PBE+D3(BJ) run on beta-InSe (space group P63/mmc, No. 194) finished: Voigt–Reuss–Hill shear modulus = 13.82 GPa, E_VRH = 35.31 GPa, E − E(R3m) = 1.89 meV per atom, polycrystalline Poisson's ratio ν (Hill average) = 0.278
MACE-MPA-0 (machine-learned potential) run on zinc-blende HgSe (space group F-43m) finished: Voigt–Reuss–Hill shear modulus = 13.29 GPa, E_VRH = 35.90 GPa, single-crystal elastic constant C11 = 48.88 GPa, single-crystal elastic constant C12 = 35.49 GPa, single-crystal elastic constant C44 = 20.99 GPa, polycrystalline Poisson's ratio ν (Hill average) = 0.350; vs experiment: shear modulus 14.8 GPa (isotropic average of measured elastic constants), C11 62.2 GPa (ultrasonic wave velocities), C12 51 GPa (single crystal), C44 22.01 GPa (300 K, 10 MHz ultrasonic pulse-echo), Poisson's ratio 0.361 (isotropic average of measured elastic constants)
SevenNet-l3i5 (machine-learned potential) run on ordered Sn0.5Si0.5O2 (space group F-43m, No. 216), same cell size and shape as TiSiO4 finished: Voigt–Reuss–Hill shear modulus = 7.36 GPa, E_VRH = 21.71 GPa, single-crystal elastic constant C11 = 150.0 GPa, single-crystal elastic constant C12 = 145.5 GPa, single-crystal elastic constant C44 = 15.32 GPa
PET-OMat-S (machine-learned potential) run on In6Al2N7Sb (space group Cm, No. 8) finished: Voigt–Reuss–Hill shear modulus = 35.95 GPa, E_VRH = 95.98 GPa
DFT-PBE run on WO3 (space group P4/nmm) finished: Voigt–Reuss–Hill shear modulus = 86.74 GPa, E_VRH = 215.8 GPa, E − E(P4/ncc) = 0.180 meV per atom, polycrystalline Poisson's ratio ν (Hill average) = 0.244, polycrystalline longitudinal elastic wave velocity v_l = 6.174 km/s
PET-OMat-S (machine-learned potential) run on MoPb2 (space group P6222, No. 180) finished: Voigt–Reuss–Hill shear modulus = 33.82 GPa, E_VRH = 90.41 GPa, single-crystal elastic constant C11 = 118.5 GPa, single-crystal elastic constant C12 = 58.83 GPa, single-crystal elastic constant C13 = 83.35 GPa, single-crystal elastic constant C33 = 178.3 GPa
MACE-MPA-0 (machine-learned potential) run on CoPt3Si8 (space group Pmmm, No. 47) finished: Voigt–Reuss–Hill shear modulus = 29.12 GPa, E_VRH = 82.04 GPa, polycrystalline Poisson's ratio ν (Hill average) = 0.408, polycrystalline longitudinal elastic wave velocity v_l = 4.933 km/s, transverse acoustic velocity v_T in polycrystalline form = 1.941 km/s, Debye temperature from elastic wave velocities = 262.4 K
DFT (LDA) run on ordered Ge0.125Si0.875 (space group P-43m, No. 215) finished: Voigt–Reuss–Hill shear modulus = 61.84 GPa, E_VRH = 152.2 GPa, single-crystal elastic constant C11 = 156.7 GPa, single-crystal elastic constant C12 = 62.71 GPa, single-crystal elastic constant C44 = 74.32 GPa
MACE-MPA-0 (machine-learned potential) run on Hf2GeSiO8 (space group Cmmm, No. 65) finished: Voigt–Reuss–Hill shear modulus = 115.6 GPa, E_VRH = 293.4 GPa, polycrystalline Poisson's ratio ν (Hill average) = 0.269, polycrystalline longitudinal elastic wave velocity v_l = 6.943 km/s, transverse acoustic velocity v_T in polycrystalline form = 3.901 km/s, Debye temperature from elastic wave velocities = 587.0 K
DFT-PBE run on NaYF4 (space group R-3m, No. 166) finished: Voigt–Reuss–Hill shear modulus = 29.94 GPa, E_VRH = 74.80 GPa, single-crystal elastic constant C11 = 118.6 GPa, single-crystal elastic constant C12 = 42.90 GPa, single-crystal elastic constant C13 = 23.10 GPa
PET-MAD-S 1.6 (machine-learned potential) run on CsRbGe2Cl6 (space group Pm) finished: Voigt–Reuss–Hill shear modulus = 4.46 GPa, E_VRH = 11.73 GPa, polycrystalline Poisson's ratio ν (Hill average) = 0.317, polycrystalline longitudinal elastic wave velocity v_l = 2.393 km/s, transverse acoustic velocity v_T in polycrystalline form = 1.239 km/s, Debye temperature from elastic wave velocities = 128.8 K
rigid-ion Morse (force field) run on Al2O3 (space group R3m, No. 160) finished: Voigt–Reuss–Hill shear modulus = 94.36 GPa, E_VRH = 250.9 GPa, E − E(C2/m) = 88.31 meV per atom, polycrystalline Poisson's ratio ν (Hill average) = 0.330, polycrystalline longitudinal elastic wave velocity v_l = 9.819 km/s, transverse acoustic velocity v_T in polycrystalline form = 4.948 km/s; vs experiment: Al2O3 (corundum, R-3c): shear modulus 162 GPa; Al2O3 (phase not stated): longitudinal speed of sound 10.8 km/s (298 K), transverse speed of sound 6163 m/s (ceramic); Al2O3 (α, R-3c): Young's modulus 380 GPa, Poisson's ratio 0.23
PET-OMat-S (machine-learned potential) run on InBSbAs (space group P3m1) finished: Voigt–Reuss–Hill shear modulus = 32.09 GPa, E_VRH = 81.80 GPa, single-crystal elastic constant C11 = 97.79 GPa, single-crystal elastic constant C12 = 37.43 GPa, single-crystal elastic constant C13 = 32.27 GPa, single-crystal elastic constant C33 = 152.3 GPa
PET-OMAD-S (machine-learned potential) run on Ru5CuAl6 (space group Cmmm, No. 65) finished: Voigt–Reuss–Hill shear modulus = 101.0 GPa, E_VRH = 256.6 GPa, polycrystalline Poisson's ratio ν (Hill average) = 0.270, polycrystalline longitudinal elastic wave velocity v_l = 6.449 km/s, transverse acoustic velocity v_T in polycrystalline form = 3.620 km/s, Debye temperature from elastic wave velocities = 508.6 K
MACE-MPA-0 (machine-learned potential) run on TaSiC2 (space group Pm, No. 6) finished: Voigt–Reuss–Hill shear modulus = 62.24 GPa, E_VRH = 166.4 GPa
PET-MAD-S 1.6 (machine-learned potential) run on In3AlB2P6 (space group Cm, No. 8) finished: Voigt–Reuss–Hill shear modulus = 49.25 GPa, E_VRH = 123.7 GPa
MACE-MPA-0 (machine-learned potential) run on ScNbC2 (space group R-3m) finished: Voigt–Reuss–Hill shear modulus = 144.4 GPa, E_VRH = 354.9 GPa, single-crystal elastic constant C11 = 395.2 GPa, single-crystal elastic constant C12 = 103.2 GPa, single-crystal elastic constant C13 = 132.6 GPa, single-crystal elastic constant C33 = 442.2 GPa
PET-OMat-S (machine-learned potential) run on Li5ZrP3 (space group C2/c, No. 15) finished: Voigt–Reuss–Hill shear modulus = 30.46 GPa, E_VRH = 75.03 GPa, polycrystalline Poisson's ratio ν (Hill average) = 0.232, polycrystalline longitudinal elastic wave velocity v_l = 6.202 km/s, transverse acoustic velocity v_T in polycrystalline form = 3.666 km/s, Debye temperature from elastic wave velocities = 462.9 K
PET-OMat-S (machine-learned potential) run on Fe2CoCu (space group I4/mmm, No. 139) finished: Voigt–Reuss–Hill shear modulus = 58.42 GPa, E_VRH = 155.9 GPa, maximum zone-centre vibrational frequency of the computational cell = 284.2 1/cm, E − E(Pmmm ordering) = -7.393 meV per atom, polycrystalline Poisson's ratio ν (Hill average) = 0.335, polycrystalline longitudinal elastic wave velocity v_l = 5.279 km/s
MACE-MPA-0 (machine-learned potential) run on CdSnSi2O7 (space group C2, No. 5) finished: Voigt–Reuss–Hill shear modulus = 60.35 GPa, E_VRH = 159.1 GPa
SevenNet-l3i5 (machine-learned potential) run on PtNi3Al4 (space group Pm, No. 6) finished: Voigt–Reuss–Hill shear modulus = 50.75 GPa, E_VRH = 138.0 GPa
PET-OMat-S (machine-learned potential) run on Ti2MoN3 (space group Immm, No. 71) finished: Voigt–Reuss–Hill shear modulus = 110.6 GPa, E_VRH = 293.0 GPa, polycrystalline Poisson's ratio ν (Hill average) = 0.324, polycrystalline longitudinal elastic wave velocity v_l = 8.011 km/s, transverse acoustic velocity v_T in polycrystalline form = 4.086 km/s, Debye temperature from elastic wave velocities = 637.8 K
DFT-PBE run on rock-salt PbSe (space group Fm-3m) finished: Voigt–Reuss–Hill shear modulus = 27.36 GPa, E_VRH = 68.72 GPa, single-crystal elastic constant C11 = 116.0 GPa, single-crystal elastic constant C12 = 12.39 GPa, single-crystal elastic constant C44 = 17.32 GPa; vs experiment: shear modulus 25.3 GPa (300 K, from measured sound speeds, ultrasonic pulse-echo), Young's modulus 66.9 GPa (clausthalite), C11 124 GPa (cubic), C12 19.7 GPa (rock salt, 77.4 K), C44 15.91 GPa (298 K)
PET-OMAD-S (machine-learned potential) run on Nb4RuAlC2 (space group P-3m1, No. 164) finished: Voigt–Reuss–Hill shear modulus = 93.89 GPa, E_VRH = 243.1 GPa, single-crystal elastic constant C11 = 344.4 GPa, single-crystal elastic constant C12 = 109.2 GPa, single-crystal elastic constant C13 = 128.0 GPa, single-crystal elastic constant C33 = 354.8 GPa
SevenNet-0 (machine-learned potential) run on Sc3InGaN5 (space group R3m, No. 160) finished: Voigt–Reuss–Hill shear modulus = 68.11 GPa, E_VRH = 182.3 GPa, single-crystal elastic constant C11 = 302.7 GPa, single-crystal elastic constant C12 = 149.6 GPa, single-crystal elastic constant C13 = 115.5 GPa, single-crystal elastic constant C33 = 323.8 GPa
rVV10 run on VCl2 (space group C2/m, No. 12) finished: Voigt–Reuss–Hill shear modulus = 14.35 GPa, E_VRH = 36.73 GPa, maximum atom-resolved spin moment = 2.332 Bohr magnetons, polycrystalline Poisson's ratio ν (Hill average) = 0.280
PET-OMat-S (machine-learned potential) run on Sn3Se2Te (space group P-3m1, No. 164) finished: Voigt–Reuss–Hill shear modulus = 23.03 GPa, E_VRH = 58.88 GPa, single-crystal elastic constant C11 = 73.83 GPa, single-crystal elastic constant C12 = 24.94 GPa, single-crystal elastic constant C13 = 34.92 GPa, single-crystal elastic constant C33 = 60.76 GPa
PET-OMAD-S (machine-learned potential) run on sphalerite ZnSe finished: Voigt–Reuss–Hill shear modulus = 27.82 GPa, E_VRH = 72.65 GPa, single-crystal elastic constant C11 = 85.02 GPa, single-crystal elastic constant C12 = 51.00 GPa, single-crystal elastic constant C44 = 38.69 GPa; vs experiment: shear modulus 28.5 GPa (polycrystal), Young's modulus 70.3 GPa (polycrystal, CVD), C11 89.5 GPa (cubic, single crystal, 300 K, ultrasonic), C12 48.8 GPa (cubic, 293 K), C44 44.05 GPa (cubic, single crystal, 298 K, constant E)
DFT-PBEsol run on AlGa2N3 (space group P3m1, No. 156) finished: Voigt–Reuss–Hill shear modulus = 110.2 GPa, E_VRH = 277.8 GPa, single-crystal elastic constant C11 = 375.6 GPa, single-crystal elastic constant C12 = 118.4 GPa, single-crystal elastic constant C13 = 85.16 GPa
MACE-MPA-0+D3(BJ) (machine-learned potential) run on Li2PtH4 (space group I4/mmm) finished: Voigt–Reuss–Hill shear modulus = 16.43 GPa, E_VRH = 43.12 GPa, single-crystal elastic constant C11 = 99.05 GPa, single-crystal elastic constant C12 = -1.66 GPa, single-crystal elastic constant C13 = 16.55 GPa, single-crystal elastic constant C33 = 82.78 GPa
SevenNet-0 (machine-learned potential) run on LaErPAs (space group R3m, No. 160) finished: Voigt–Reuss–Hill shear modulus = 35.06 GPa, E_VRH = 90.84 GPa, single-crystal elastic constant C11 = 118.2 GPa, single-crystal elastic constant C12 = 47.04 GPa, single-crystal elastic constant C13 = 56.07 GPa, single-crystal elastic constant C33 = 110.8 GPa
SevenNet-0 (machine-learned potential) run on HfGeO4 (space group Pnc2, No. 30) (remark: doubtful: the cell is unstable against strain in DFT) finished: Voigt–Reuss–Hill shear modulus = 32.65 GPa, E_VRH = 92.10 GPa, polycrystalline Poisson's ratio ν (Hill average) = 0.410, polycrystalline longitudinal elastic wave velocity v_l = 5.187 km/s, transverse acoustic velocity v_T in polycrystalline form = 2.023 km/s, Debye temperature from elastic wave velocities = 307.7 K